Computed values

Calculations on Sr₂FePtO₆ (space group P4/mmm) with PET-OMat-S (machine-learned potential) yield an arithmetic mean of the Voigt and Reuss shear moduli of 61.72 GPa, a Young's modulus E in the Hill approximation of 160.8 GPa, a c11 of 204.0 GPa, a c12 of 115.3 GPa, a c13 of 94.17 GPa and a c33 of 209.2 GPa.
Calculations on Pb₂NbTiO₆ (space group P4/mmm) with LDA yield a density of states within about 0.2 eV of the Fermi energy of 0.248 states/eV per atom and a maximum atom-resolved spin moment of 0.002 μ_B.
Calculations on BaSnO2S (space group P4/mmm) with PBEsol yield an enthalpy of formation of -1.69 eV/atom.
With PBE, we obtain for InAsO₄ (space group Cmmm) an enthalpy of formation of -1.21 eV/atom. When InAsO4 (phase not stated) is measured, the formation enthalpy is -233.8 kcal/mol (298 K).
Calculations on RuAl2 (space group I4/mmm) (-0.5% biaxial strain in the (001) plane) with optB88-vdW yield an E(ε) − E(0) of 0.657 meV atom⁻¹ and an average in-plane normal stress (+ tensile, − compressive) of -1.496 GPa.
Calculations on CdI2-type MgCl₂ with PBE+D3(BJ) yield a cell length a of 3.616 angstrom, a unit-cell edge length c of 5.848 angstrom, a density of 2.388 g cm⁻³, a mean nearest-neighbor separation of 2.500 angstrom and a minimum distance from Mg to any other atom of 2.500 angstrom. In experiments on it, a = 3.641, c = 5.927 Å (diffraction). In experiments on MgCl2 (R-3m), the density is 2.3 g/cm³ (298 K).
Calculations on MgZnO2 (space group P3m1) with PBE+D3(BJ) yield a bulk modulus B0 of 130 GPa.
Calculations on SnAsGe2 (space group Pmm2) (at 4 GPa) with LDA yield a mean atomic volume of 19.4 Å³/atom.
Calculations on Mg3ZnSeTe3 (space group R3m) with PBE yield a hole conductivity effective mass (directional harmonic mean) of 0.320 mₑ.
With TPSS, we obtain for MgHfO3 (space group C2/m) a calculated lowest direct bandgap of 4.135 eV.
Calculations on HfS2 (space group Pca21) with MS2 yield a calculated lowest direct bandgap of 1.645 eV.
With PET-MAD-S 1.6 (machine-learned potential), we obtain for MgHgSe₂ (space group R3m) (remark: without LO-TO splitting) a highest Γ-point phonon frequency of 279 1/cm.
With rev-vdW-DF2, we obtain for KNaAl₂Te₄ (space group I422) a calculated band gap of 1.41 eV.
Calculations on HfNbCN (space group P3m1) with PBE (remark: doubtful: it includes the strain energy of another functional's geometry) yield an enthalpy of formation of -1.05 eV/atom.
With SevenNet-l3i5 (machine-learned potential), we obtain for BaRbFe4As4 (space group Cmmm) a mean atomic volume of 20.3 Å³/atom.
Calculations on HgBe₃S₂Se₂ (space group P3m1) with PBEsol yield a hole conductivity effective mass (directional harmonic mean) of 0.644 mₑ, an arithmetic mean of the Voigt and Reuss shear moduli of 39.92 GPa, a Young's modulus E in the Hill approximation of 101.6 GPa, a c11 of 119.6 GPa and a c12 of 45.96 GPa.
Calculations on TiPtSiGe (space group Pmc2₁) (+3% biaxial strain in the (001) plane) with PBE yield a density of states within about 0.2 eV of the Fermi energy of 0.581 states/eV per atom, an E(ε) − E(0) of 11.87 meV atom⁻¹ and an average in-plane normal stress (+ tensile, − compressive) of 3.962 GPa.
With MACE-MPA-0+D3(BJ) (machine-learned potential), we obtain for La2GeBr2 (space group R-3m) a c44 of 4.11 GPa and a ν (Hill average) of 0.303.
With PBEsol, we obtain for cubic double perovskite Sr₂GaSbO₆ a density of 6.273 g cm⁻³, a mean nearest-neighbor separation of 2.131 angstrom, a cell length a of 7.883 angstrom and a ⟨dNN⟩ (Sb site, 6-fold coordination) of 1.975 angstrom. When it is measured, a = 7.892 Å (cubic). When Sr2GaSbO6 (tetragonal, I4/m) is measured, the density is 6.22 g/cm³.
Calculations on HfOSe (space group F4̄3m) with PBEsol yield a mean atomic volume of 17.0 Å³/atom.
With r2SCAN, we obtain for TlTi₅S₈ (space group C2/m) (+2.4% biaxial strain in the (001) plane) a cell length a of 18.25 angstrom, a lattice constant b of 3.514 angstrom, a unit-cell edge length c of 8.713 angstrom, a density of 4.312 g cm⁻³, a mean nearest-neighbor separation of 2.497 angstrom and a shortest S nearest-neighbour distance of 2.395 angstrom.
With PBE, we obtain for Sr₂RhO₂S₂ (space group Imm2) an enthalpy of formation of -1.46 eV/atom.
Calculations on Fe7Co (space group Cmmm) with PBEsol yield a density of states within about 0.2 eV of the Fermi energy of 0.879 states/eV per atom, a degree of spin polarisation around EF of 31.70 % and a maximum atom-resolved spin moment of 2.385 μ_B.
Calculations on β-Zn2P2O7 (space group C2/m) (at 3 GPa) with LDA yield a calculated band gap of 3.91 eV.